First-principles data

C4H6O2 (space group P21/c), at 1.5 GPa by r²SCAN+D3(BJ) (remark: doubtful: the cell isn't fully relaxed) -> computed smallest direct gap 5.431 eV
Ti4Mg3 (space group I4/mmm) by GAM -> energy of formation 0.02 eV per atom
tetragonal ordered Zr0.75Ti0.25O2 (space group I-42m), +1.6% (001) biaxial strain by HSE06 -> lattice constant a 5.107 Å, lattice constant c 10.33 Å, density 5.541 g/cm³, mean distance to the nearest neighbour 1.989 Å, shortest distance from Ti to its first shell of neighbours 1.852 Å, longest distance from Ti to its first shell of neighbours 1.852 Å
cubic intermetallic Ti3Ir (space group Fm-3m) by RPA@PBEsol (remark: not the ground state; doubtful: it includes the strain energy of another functional's geometry) -> energy of formation -0.51 eV per atom
orthorhombic copper zinc silicon selenide, under an applied pressure of 0.5 GPa by r²SCAN -> computed band gap 0.96 eV [observed: Cu2ZnSiSe4 (Pmn21): band gap 2.35 eV (roughly, a direct gap, at room temperature, by electrolyte electroreflectance, on a single crystal)]
tetragonal Al2FeIr2MnNb2 (space group P-4m2), +1.5% (001) biaxial strain by PBEsol+DMFT -> computed band gap 0.00 eV
rhombohedral barium silicofluoride (space group R-3) by SCAN -> mean electron mass 0.59 electron masses
monoclinic C3H3BrN2Se3 (space group P21/m) by r²SCAN+D3(BJ) -> energy of formation 0.22 eV per atom
tetragonal intermetallic SrPdPb3 (space group I4mm) by r²SCAN+rVV10+SOC -> volume 28.6 Å³ per atom
trigonal gallium tin oxide (GaSnO3) (space group P-31m), in the AlSnO3 lattice by vdW-DF3-opt1 -> hole mass (harmonic mean over directions) 0.792 m_e
orthorhombic intermetallic Ti5Ru6 (space group Immm), -2% (100) biaxial strain by WC -> density of states within about 0.4 eV of the Fermi level 0.701 states/eV per atom
rhombohedral ordered ScAs0.5Sb0.5 (space group R-3m) by r²SCAN -> lattice constant a 3.998 Å, lattice constant c 19.90 Å, density 5.185 g/cm³, mean distance to the nearest neighbour 2.804 Å
cubic intermetallic TaW2Pt (space group Fm-3m) by PBEsol -> volume 16.0 Å³ per atom
orthorhombic iridium cobalt ruthenium silicide (IrCo2RuSi4) (space group Pmmm) by r²SCAN -> energy of formation -0.31 eV per atom
rhombohedral nickel sodium manganese oxide (NiNa2Mn2O6) (space group R3) by r²SCAN -> mean electron mass 3.91 electron masses
TlAuS2 (space group Cmcm) by HSE06 -> volume 30.8 Å³ per atom
V2FePd5 (space group P-4m2) by MACE-MPA-0 (machine-learned potential) -> energy of formation -0.20 eV per atom
cubic intermetallic ZrFeRhTl (space group F-43m) by SCAN -> volume 16.2 Å³ per atom
rhombohedral GeIn2O6Zn (space group R3), uniaxial [0001] strain of -1.6% by HSE06 -> mean transverse strain 0.264 %
rhombohedral barium zinc silicide (BaZn2Si) (space group R3m) by PBEsol -> density of states within about 0.2 eV of the Fermi level 0.472 states/eV per atom, mean Fermi velocity 4.125 10⁵ m/s
MnSnSe4 (space group P2/m), spins up-down-up-down by LDA -> net moment 0.00 μB per atom
monoclinic ordered Mg0.8Zn0.2Se0.2Te0.8 (space group Cm) by HSE06 -> mean electron mass 0.18 electron masses
monoclinic niobium diphosphide (space group C2/m), -1% (010) biaxial strain by HSE06 -> computed band gap 0.00 eV
rhombohedral Al3BInSb5 (space group R3m) by r²SCAN+rVV10 -> reflectance at 589 nm 37.65 %, refractive index at 589 nm 4.092, extinction coefficient at 589 nm 0.566, refractive index at 193 nm 0.838, extinction coefficient at 193 nm 2.336